Q: What does an optimally tuned hybrid (PBE-based) give for ilmenite sodium bismuthate(V) [R-3]?
A: The tuned fraction of short-range exact exchange is 19.5 % and the quadratic spread of the Wannier function used to tune the functional is 0.93 Å².

Q: What does r2SCAN give for tetragonal Y<sub>2</sub>FeAl<sub>8</sub> [P4/mmm]?
A: The mean E<sub>vac</sub> for a set of vacancies is 1.32 eV.

Task: estimate the r2SCAN result for tetragonal Cr<sub>5</sub>Rh [P4/mmm].
Answer: maximum local magnetic moment 2.63 μB, saturation magnetic polarisation J<sub>s</sub> 0.46 T and absolute spin polarisation at the Fermi level 84 %

Q: What does r2SCAN give for orthorhombic Mg<sub>2</sub>Rh<sub>3</sub>P<sub>3</sub> [Immm]?
A: The calculated density is 6.04 g/cm^3, the decomposition energy ΔE<sub>d</sub> (compound minus competing phases) is 119 meV/atom, the E<sub>coh</sub> per atom is 4.45 eV atom⁻¹ and the electronic density of states at the Fermi level N(E<sub>F</sub>) is 0.26 per eV per atom.

Q: What does r2SCAN give for the (10-11) β-niobium subcarbide surface?
A: The work function φ is 3.09 eV.

Q: What does r2SCAN give for orthorhombic Ti<sub>4</sub>AlC<sub>2</sub> [Cmcm]?
A: The maximum local magnetic moment is 0.24 μB, the saturation magnetic polarisation J<sub>s</sub> is 0.00 T, the absolute spin polarisation at the Fermi level is 0.00 % and the energy gain of the FM state over the most stable alternative spin configuration is -5 meV per magnetic atom.

Task: estimate the r2SCAN result for monoclinic Ti<sub>8</sub>Mo<sub>2</sub>Rh [C2/m].
Answer: calculated density 6.33 g/cm^3, decomposition energy ΔE<sub>d</sub> (compound minus competing phases) 31 meV/atom, E<sub>coh</sub> per atom 5.12 eV atom⁻¹ and electronic density of states at the Fermi level N(E<sub>F</sub>) 0.98 per eV per atom

When Ca3PbO (Pm-3m) is measured, the work function is 3.5 eV (single crystal, (001) face, UPS).
Q: What does r2SCAN give for the (100) surface of antiperovskite Ca3PbO [Pm-3m]?
A: The work function φ is 1.87 eV.

Q: What does r2SCAN give for the (001) MoSi2-type Zr<sub>2</sub>Pd surface [I4/mmm]?
A: The work function φ is 4.28 eV.

Task: estimate the r2SCAN result for monoclinic KC<sub>4</sub>O<sub>3</sub>N<sub>2</sub>H<sub>4</sub>Br [P2<sub>1</sub>/c].
Answer: crystal elongation from the Wulff construction 1.261, flatness of the equilibrium crystal habit 1.67, proportion of the equilibrium particle surface occupied by the dominant facet type 26 %, mean specific surface energy of the Wulff polyhedron 0.14 J m-2, nanoparticle formation energy (size 5 nm) -0.749 eV atom⁻¹ and equilibrium crystal shape (ECS) sphericity Ψ 0.85

Task: estimate the r2SCAN result for monoclinic Rb<sub>2</sub>Nb<sub>3</sub>F<sub>9</sub> [C2/m].
Answer: shear modulus 5 GPa and Young's modulus E 13 GPa

Q: What does r2SCAN give for a neutral vacancy on the N sublattice (V<sub>N</sub>) in rhombohedral Ti<sub>5</sub>Sn<sub>2</sub>N<sub>3</sub> [R-3m] (nitrogen chemical potential at its upper limit)?
A: The formation energy E<sub>f</sub> is 3.19 eV.

Task: estimate the r2SCAN result for a neutral vacancy on the N sublattice (V<sub>N</sub>) in cubic Y<sub>6</sub>In<sub>2</sub>N [Fm-3m].
Answer: change in net magnetic moment per vacancy 6.62 μB

Task: estimate the r2SCAN result for the (210) orthorhombic hafnium diarsenide surface [Pnma].
Answer: r2SCAN E<sub>ads</sub>(H<sub>2</sub>O, molecular) -1.07 eV

Task: estimate the r2SCAN result for orthorhombic MoFe<sub>14</sub>Co [Cmmm].
Answer: maximum local magnetic moment 2.82 μB, saturation magnetic polarisation J<sub>s</sub> 2.23 T, absolute spin polarisation at the Fermi level 17 % and energy gain of the FM state over the most stable alternative spin configuration 93 meV per magnetic atom

Task: estimate the r2SCAN result for a neutral vacancy on the N sublattice (V<sub>N</sub>) in monoclinic Ba<sub>2</sub>GeN [P2<sub>1</sub>/c] (nitrogen chemical potential at its upper limit).
Answer: formation energy E<sub>f</sub> 1.18 eV

Task: estimate the HSE06, as a correction to r²SCAN+rVV10 result for the (110) chalcopyrite BeGeP<sub>2</sub> surface.
Answer: ionization energy (HSE06) 5.80 eV and E<sub>vac</sub> − E<sub>C</sub> (HSE06) 4.20 eV

Task: estimate the r²SCAN+rVV10 result for Zn2Sn2AsP3 [C2].
Answer: magnetic moment per atom 0.00 Bohr magnetons per atom

Q: What does r²SCAN+rVV10 give for the (001) surface of PbZrO4 [I41/a]?
A: The specific surface energy is 1.26 J m-2.

Task: estimate the band alignment in G0W0 (on r²SCAN's bands) result for the (100) monoclinic Ag<sub>2</sub>CdSiTe<sub>2</sub>S<sub>2</sub> surface [C2].
Answer: G0W0 ionization potential 5.75 eV and E<sub>vac</sub> − E<sub>CBM</sub> (G0W0, most stable face) 4.00 eV

Q: What does r²SCAN+rVV10 give for rhombohedral SbAsTeSe<sub>2</sub> [R3m]?
A: The formation energy per atom is -0.16 eV atom⁻¹.

Q: What does r2SCAN give for the (001) monoclinic LaPd<sub>3</sub>Si<sub>2</sub> surface [C2/m]?
A: The specific surface energy is 1.39 J m-2.

Q: What does r²SCAN+rVV10 give for cubic Ti<sub>2</sub>WIn [Fm-3m]?
A: The volume is 16.9 Å³/atom.

Q: What does G0W0 from r²SCAN give for nadorite (PbSbO<sub>2</sub>Cl)?
A: The calculated G₀W₀ quasiparticle band gap is 3.32 eV.

Task: estimate the r2SCAN result for tetragonal Mn<sub>2</sub>CoB<sub>2</sub> [P4/mbm].
Answer: magnetic moment per atom 1.39 Bohr magnetons per atom

Q: What does r2SCAN give for a neutral N vacancy in YNbN2 [P63/mmc]?
A: The change in net magnetic moment per vacancy is 1.01 μB.

Q: What does r²SCAN+U give for the (10-11) trigonal BaSrFe<sub>4</sub>O<sub>8</sub> surface [P-31m]?
A: The specific surface energy is 1.18 J m-2.

Task: estimate the r2SCAN result for an isolated Sn solute atom in tetragonal tungsten disilicide.
Answer: dissolution energy of tin 1.93 eV, solution enthalpy ΔH<sub>sol</sub> of Sn at the solid solubility limit 1.93 eV and volume change per Sn solute atom 9.3 Å³

Q: What does r²SCAN+rVV10 give for triclinic SiTeS [P-1]?
A: The formation energy per atom is -0.38 eV atom⁻¹.

Task: estimate the harmonic phonons (r²SCAN, with PBEsol+U's Born charges) result for triclinic CuZn<sub>3</sub>Ni<sub>36</sub>O<sub>40</sub> [P-1].
Answer: softest optical mode frequency at the Γ point (r2SCAN, negative for an unstable mode) 84 1/cm, frequency of the top phonon branch at Γ at the r2SCAN level, ignoring LO-TO splitting 531 1/cm, lowest cell-doubling phonon frequency (r2SCAN, negative if imaginary) 37 1/cm, frequency of the leading phonon instability in r²SCAN (negative, 0 if no mode is unstable) 0 1/cm, highest r2SCAN phonon frequency 570 1/cm and r2SCAN phonon frequency averaged over all modes 311 1/cm

Task: estimate the r2SCAN result for the (221) AuCu3-type LuPt<sub>3</sub> surface.
Answer: specific surface energy 2.03 J m-2

Task: estimate the r2SCAN result for hexagonal YCo<sub>3</sub>Ni<sub>2</sub> [P6/mmm].
Answer: surface energy for the energetically favored orientation and termination 1.45 J m-2